Relaxed structures from a DFT study of Er on B's site in BN (F-43m)

They can include metastable forms and reference structures, such as a clean host or a free molecule. Learned potentials proposed many of the starting structures, and made any amorphous part.

A periodic cell (B63ErN64, charge +1, net moment 1 μB), relaxed in DD-RSH-CAM with forces of up to 0.13 eV/Å left:
128
Lattice="-7.2194 0 7.2194 0 7.2194 7.2194 -7.2194 7.2194 0" pbc="T T T"
B -3.601 3.6 0.011
B -3.616 1.81 1.81
B -5.413 3.609 1.814
B -1.81 3.614 1.81
B -3.608 5.413 1.814
N -2.712 2.712 2.709
N -4.518 4.517 2.707
N -6.33 6.328 2.71
N -8.127 8.125 2.715
B -3.605 0.011 3.604
B -5.413 1.815 3.606
B -1.811 1.811 3.615
B -7.223 3.611 3.616
B -3.613 3.613 3.613
B -0.011 3.603 3.603
B -9.032 5.412 3.628
B -5.419 5.418 3.617
B -1.815 5.412 3.606
B -7.228 7.226 3.62
B -3.613 7.223 3.615
B -5.414 9.03 3.625
N -4.516 2.712 4.513
N -6.319 4.517 4.514
N -2.711 4.516 4.514
N -8.127 6.319 4.516
N -4.518 6.319 4.514
N -9.93 8.128 4.515
N -6.321 8.125 4.515
N -8.128 9.931 4.515
B -5.329 0.004 5.323
B -3.607 1.816 5.412
B -9.028 3.62 5.415
B -5.418 3.618 5.418
B -1.816 3.609 5.412
B -10.795 5.404 5.404
B -7.222 5.419 5.419
B -3.619 5.417 5.418
B -9.024 7.224 5.417
B -5.42 7.221 5.419
B -7.225 9.023 5.417
B -3.622 9.027 5.415
B -5.405 10.794 5.404
N -6.325 2.714 6.324
N -8.125 4.516 6.318
N -4.517 4.517 6.316
N -9.926 6.317 6.314
N -6.321 6.32 6.318
N -2.715 6.325 6.325
N -11.737 8.115 6.318
N -8.125 8.124 6.317
N -4.517 8.124 6.318
N -9.928 9.929 6.315
N -6.318 9.925 6.315
N -8.113 11.74 6.321
B -7.225 3.618 7.225
B -3.616 3.613 7.223
B -12.543 5.327 7.216
B -9.023 5.416 7.223
B -5.42 5.418 7.221
B -10.821 7.221 7.217
B -7.222 7.221 7.221
B -3.62 7.224 7.226
B -9.026 9.025 7.218
B -5.417 9.022 7.223
B -7.221 10.822 7.218
B -12.595 9.089 7.262
B -9.096 12.592 7.267
N -8.125 2.716 8.124
N -9.931 4.516 8.125
N -6.32 4.516 8.123
N -11.739 6.323 8.11
N -8.124 6.319 8.121
N -4.518 6.319 8.124
N -9.928 8.123 8.12
N -6.32 8.124 8.121
N -2.718 8.124 8.125
N -8.124 9.928 8.121
N -4.517 9.931 8.125
N -11.699 9.963 8.123
N -9.967 11.696 8.124
N -6.325 11.741 8.109
N -13.349 8.342 8.331
N -8.357 13.342 8.348
B -5.414 3.623 9.03
B -7.224 5.416 9.022
B -3.627 5.412 9.032
B -9.025 7.219 9.024
B -5.417 7.223 9.022
B -10.819 9.031 9.031
B -7.22 9.025 9.024
B -9.034 10.816 9.033
B -12.592 7.269 9.089
B -14.419 9.084 9.081
B -7.272 12.59 9.095
B -9.09 14.418 9.087
N -8.128 4.516 9.927
N -9.93 6.317 9.926
N -6.317 6.316 9.922
N -8.123 8.122 9.925
N -4.517 8.128 9.927
N -9.927 9.926 9.927
N -6.318 9.93 9.925
N -11.731 11.729 9.922
N -11.699 8.125 9.963
N -13.54 9.965 9.964
N -8.127 11.696 9.965
N -9.971 13.538 9.969
B -5.404 5.404 10.794
B -7.219 7.219 10.819
B -9.031 9.03 10.821
B -10.828 10.826 10.829
N -8.115 6.32 11.731
N -9.96 8.123 11.701
N -6.32 8.115 11.73
N -11.73 9.922 11.73
N -8.124 9.959 11.701
N -13.525 11.688 11.685
N -9.924 11.728 11.731
N -11.688 13.523 11.684
B -7.22 5.33 12.54
B -9.082 7.263 12.596
B -7.262 9.081 12.597
N -13.224 13.235 13.211
N -8.316 8.317 13.356
N -9.96 9.959 13.539
N -11.688 11.688 13.522
B -9.073 9.073 14.42
Er -14.359 14.333 14.401

A periodic cell (B63ErN64, charge +2), relaxed in DD-RSH-CAM with forces of up to 0.20 eV/Å left:
128
Lattice="-7.2194 0 7.2194 0 7.2194 7.2194 -7.2194 7.2194 0" pbc="T T T"
B -3.624 3.616 0.01
B -1.817 3.616 1.815
B -3.604 5.401 1.809
B -5.322 7.202 1.883
B -7.209 9.109 1.9
N -2.705 2.7 2.702
N -4.511 4.505 2.702
N -6.319 6.319 2.697
N -8.106 8.109 2.696
B -1.812 1.805 3.615
B -7.208 3.61 3.601
B -3.61 3.604 3.606
B -0.011 3.619 3.626
B -9.029 5.407 3.625
B -5.407 5.399 3.61
B -1.811 5.401 3.602
B -7.212 7.213 3.62
B -3.608 7.194 3.611
B -5.406 9.032 3.643
N -4.51 2.702 4.507
N -6.313 4.507 4.508
N -2.708 4.504 4.506
N -8.119 6.313 4.51
N -4.513 6.307 4.507
N -9.923 8.119 4.508
N -6.314 8.119 4.512
N -8.125 9.919 4.509
B -1.88 7.194 5.331
B -9.034 3.638 5.405
B -5.401 3.614 5.399
B -10.822 5.413 5.414
B -7.215 5.415 5.414
B -3.615 5.399 5.405
B -9.02 7.218 5.416
B -5.417 7.212 5.416
B -10.819 9.024 5.405
B -7.221 9.019 5.419
B -3.642 9.03 5.406
B -9.026 10.819 5.411
B -5.418 10.819 5.417
N -6.32 2.697 6.321
N -8.121 4.51 6.313
N -4.513 4.507 6.309
N -9.925 6.315 6.316
N -6.316 6.313 6.312
N -2.709 6.313 6.314
N -11.727 8.117 6.322
N -8.121 8.117 6.314
N -4.515 8.119 6.31
N -9.925 9.919 6.31
N -6.318 9.92 6.314
N -8.124 11.716 6.317
B -7.215 3.624 7.216
B -3.6 3.611 7.206
B -9.022 5.416 7.221
B -5.415 5.415 7.215
B -10.815 7.216 7.222
B -7.219 7.217 7.218
B -3.624 7.211 7.212
B -9.019 9.019 7.217
B -5.42 9.018 7.22
B -12.535 9.098 7.215
B -1.898 9.1 7.215
B -7.221 10.814 7.219
B -9.076 12.557 7.24
Er -7.259 0.145 7.299
N -8.109 2.694 8.109
N -9.925 4.507 8.12
N -6.315 4.51 8.12
N -11.728 6.318 8.12
N -8.122 6.314 8.118
N -4.513 6.312 8.117
N -9.923 8.12 8.122
N -6.318 8.118 8.118
N -2.703 8.109 8.106
N -8.123 9.92 8.12
N -4.513 9.921 8.12
N -11.687 9.967 8.132
N -9.966 11.687 8.12
N -6.321 11.72 8.118
N -8.332 13.298 8.307
N -13.213 8.408 8.409
B -5.403 3.639 9.035
B -7.222 5.417 9.022
B -3.625 5.405 9.029
B -9.021 7.213 9.021
B -5.418 7.218 9.02
B -10.797 9.032 9.031
B -7.217 9.019 9.019
B -3.619 9.025 9.03
B -9.028 10.811 9.026
B -5.413 10.819 9.024
B -7.249 12.557 9.068
B -9.087 14.382 9.079
N -8.125 4.507 9.921
N -9.927 6.308 9.923
N -6.319 6.314 9.923
N -8.125 8.12 9.921
N -4.511 8.118 9.921
N -9.925 9.927 9.925
N -6.314 9.921 9.923
N -11.732 11.734 9.93
N -11.688 8.134 9.968
N -13.523 9.969 9.971
N -8.125 11.69 9.962
N -9.963 13.529 9.961
B -5.414 5.412 10.823
B -7.223 7.215 10.814
B -9.032 9.029 10.799
B -5.407 9.024 10.817
B -10.83 10.832 10.832
B -10.833 14.435 10.833
N -8.124 6.314 11.723
N -9.967 8.131 11.69
N -6.322 8.116 11.724
N -11.735 9.93 11.734
N -8.136 9.96 11.693
N -13.54 11.704 11.707
N -9.93 11.735 11.732
N -11.707 13.535 11.706
B -7.21 9.089 12.541
B -14.418 12.584 12.6
B -12.593 14.399 12.59
N -8.399 8.38 13.234
N -13.385 13.37 13.374
N -9.966 9.962 13.521
N -11.707 11.704 13.536
B -12.601 12.582 14.414
